{"formula": "Cu4Au3Zn", "sg": "P4/mmm, #123", "xc": "r2SCAN meta-GGA", "average volume per atom [Å³ per atom]": 14.1}
{"formula": "4H-SnS2", "sg": "P63mc, #186", "xc": "HSE06+D3", "calculated lowest direct bandgap [eV]": 2.37, "volumetric mass density [g/cc]": 4.64, "signed distance to the hull of all other phases (positive above) [meV per atom]": -81, "lab value": "SnS2 (P-3m1): smallest direct gap = 2.88 eV (optical measurement), density = 4.6 g/cm³ (specific gravity relative to water)"}
{"formula": "Cu2MgIn2S5", "sg": "C2221, #20", "case": "(111) facet", "xc": "r2SCAN+rVV10", "remark": "may be polar", "surface energy σ [J/m²]": 0.75}
{"formula": "BaSn(AsO4)2", "sg": "C2/m, #12", "case": "(11-2) facet", "xc": "r2SCAN meta-GGA", "surface energy σ [J/m²]": 0.66}